Computed values

Q: What does HSE06 give for a neutral Sn-on-V antisite in Ta3V4Sn (P4/mmm) (32-atom cell, from the pure elements) (remark: doubtful: it includes the strain energy of another functional's geometry)?
A: The E$_{f}$ is 0.68 eV.

Q: What does MACE-MPA-0 (machine-learned potential) give for orthorhombic O$_{4}$PtSn(010) surface (Cmmm) (9.9 Å slab)?
A: The surface energy is 0.78 J/m².

Q: What does PET-MAD-S 1.6+D3(BJ) (machine-learned potential) give for an ultrathin sheet of tetragonal bismuthyl bromide (1-layer)?
A: The energy of cleavage is 0.34 J/m².

Task: estimate the HSE06 result for tetragonal lithium metaaluminate (I4$_{1}$/amd).
Answer: a-axis lattice constant 3.861 Å, unit-cell parameter c 8.314 Å, theoretical density 3.532 g/cm3, mean distance to the closest neighbouring atom 1.892 Å and smallest interatomic separation 1.876 Å
Measurements on LiAlO2 (I41/amd) find a = 3.887, c = 8.3 Å (powder, diffraction) and a density of 3.51 g/cm³ (δ).

Task: estimate the HISS result for tetragonal CdS$_{4}$SeZn$_{4}$(100) surface (I$\bar{4}$m2) (5.8 Å slab).
Answer: E$_{vac}$ − E$_{CBM}$ 3.31 eV

Q: What does MS-PBEl give for CoNi3Cu2Al6 (Amm2)?
A: The density of electronic states g(E) within roughly 0.4 eV on either side of the Fermi level is 0.376 states/eV per atom.

Task: estimate the rev-vdW-DF2 result for an ultrathin sheet of orthorhombic S$_{4}$TaW (Pmmn) (2-layer slab).
Answer: calculated VBM–CBM gap 0.00 eV

Task: estimate the HSE06 result for a neutral Al vacancy (next to 6 Al and 6 Ti) in Ti3TaAl2N2 (P3m1) (32-atom cell).
Answer: density of electronic states g(E) within roughly 0.4 eV on either side of the Fermi level 0.384 states/eV per atom

Task: estimate the r2SCAN+rVV10 result for trigonal Ga$_{2}$NiRh$_{3}$(11$\bar{2}$0) surface (P$\bar{3}$m1) (6.3 Å slab).
Answer: total magnetic moment per atom 0.33 μ_B/atom

Task: estimate the PBEsol result for rhombohedral Ba$_{3}$CoMn$_{2}$O$_{9}$ (R3m).
Answer: density of electronic states g(E) within roughly 0.4 eV on either side of the Fermi level 0.398 states/eV per atom, spin polarization P close to the Fermi level -39.66 % and highest spin moment of any atom 2.307 μB

Task: estimate the r2SCAN result for a neutral Au vacancy (13-fold site) in MgAu8Al2 (P-1) (33-atom cell).
Answer: density of electronic states g(E) within roughly 0.4 eV on either side of the Fermi level 0.249 states/eV per atom

Task: estimate the r2SCAN result for aluminum incorporated on the gallium sublattice ($\mathrm{Al_{Ga}}$) (14-fold site) in cubic Ga$_{3}$RuY (Pm$\bar{3}$m) (1/18 substitution).
Answer: a-axis lattice constant 6.388 Å, mean dopant–neighbour distance over the 14 closest atoms 3.209 Å and change in average atomic volume -0.057 %